Calculated properties

crystal	symmetry	theory	result	experiment
AgBaSb	P4/nmm	r²SCAN+rVV10	net spin moment 0.00 Bohr magnetons per atom	-
bromellite (beryllia)	-	r²SCAN+rVV10	mean atomic volume 6.8 Å3/atom	volume 6.90 Å³/atom (diffraction)
Pb$_{2}$Y$_{3}$Ba	P4/nmm	DFT (PBE)	net spin moment 0.00 Bohr magnetons per atom	-
La$_{2}$SrS$_{3}$F$_{2}$	P4/nmm	hybrid DFT (HSE06)	computed smallest valence-to-conduction band separation at the same k-point 2.43 eV	-
Ca$_{2}$GeB$_{2}$O$_{7}$	P-42$_{1}$m	DFT (r2SCAN)	ρ 3.76 g/cm³; energy relative to competing phases -16 meV atom⁻¹; E$_{coh}$ 6.14 eV atom⁻¹	-
BiPb$_{3}$Te$_{5}$	P3m1	DFT (r2SCAN)	ρ 7.67 g/cm³; energy relative to competing phases 60 meV atom⁻¹; E$_{coh}$ 2.81 eV atom⁻¹; Fermi-level density of states 0.58 per eV per atom	-
AuCd-type IrMo (011)	-	DFT (r2SCAN)	E$_{surf}$ 2.92 J/m²	-
half-Heusler NiZrSi	-	DFT (r2SCAN)	net spin moment 0.00 Bohr magnetons per atom	-
NiEuSb	P6$_{3}$/mmc	DFT (r2SCAN)	maximum local magnetic moment 6.76 μ_B; μ_0M_s 1.08 T; Fermi-level spin polarization magnitude 79 %; energy of the lowest non-ferromagnetic order relative to the ferromagnetic state 5 meV per magnetic atom	-
Tl3PaSe4	I-43m	hybrid DFT (HSE06)	computed smallest valence-to-conduction band separation at the same k-point 1.33 eV	-
ZnSr$_{2}$Ge$_{2}$OS$_{6}$	P-42$_{1}$m	DFT (r2SCAN)	computed smallest valence-to-conduction band separation at the same k-point 2.93 eV	band gap 3.0 eV (optical)
Al$_{5}$AgS$_{8}$	C2	r²SCAN+rVV10	mean atomic volume 21.1 Å3/atom	-